Relaxed structures from a DFT study of Gd on Ge's site in GeSe2 (I-42d)

They can include metastable forms and reference structures, such as a clean host or a free molecule. Learned potentials proposed many of the starting structures, and made any amorphous part.

A periodic cell (GdGe15Se32, charge -1), relaxed in r2SCAN+rVV10 with forces of up to 0.23 eV/Å left:
48
Lattice="-11.5864 0 0 0 -11.5864 0 -5.7932 -5.7932 9.6418" pbc="T T T"
Ge -5.782 -11.577 0.034
Gd -11.575 -11.549 0.263
Se -4.335 -4.324 1.111
Se -7.212 -7.25 1.187
Se -10.226 -4.41 1.226
Se -1.768 -1.823 1.241
Se -7.206 -1.468 1.222
Se -4.377 -10.159 1.307
Se -9.775 -9.762 1.342
Se -1.355 -7.259 1.264
Ge -11.809 -3.067 2.409
Ge -5.785 -2.957 2.394
Ge -11.356 -8.552 2.491
Ge -5.779 -8.643 2.462
Se -10.307 -13.108 3.447
Se -12.843 -10.108 3.545
Se -7.319 -4.374 3.516
Se -4.224 -7.232 3.561
Se -4.422 -13.167 3.747
Se -7.151 -10.022 3.807
Se -13.085 -4.526 3.781
Se -10.106 -7.081 3.867
Ge -14.39 -8.731 4.743
Ge -8.745 -2.866 4.678
Ge -14.528 -3.034 4.905
Ge -8.639 -8.572 4.965
Se -7.295 -12.96 5.809
Se -4.276 -10.201 5.88
Se -10.17 -4.25 5.943
Se -13.049 -13.116 6.011
Se -12.959 -7.294 5.967
Se -10.121 -10.079 6.068
Se -7.224 -7.136 6.207
Se -4.34 -4.47 6.172
Ge -14.466 -11.62 7.174
Ge -8.717 -11.64 7.164
Ge -14.435 -5.967 7.276
Ge -8.689 -5.574 7.268
Se -15.949 -13.05 8.332
Se -13.012 -15.999 8.404
Se -10.138 -13.074 8.415
Se -13.066 -10.181 8.432
Se -7.245 -10.234 8.363
Se -10.109 -7.127 8.401
Se -7.409 -15.658 8.451
Se -15.724 -7.45 8.479
Ge -11.571 -11.607 9.602
Ge -5.792 -11.641 9.593
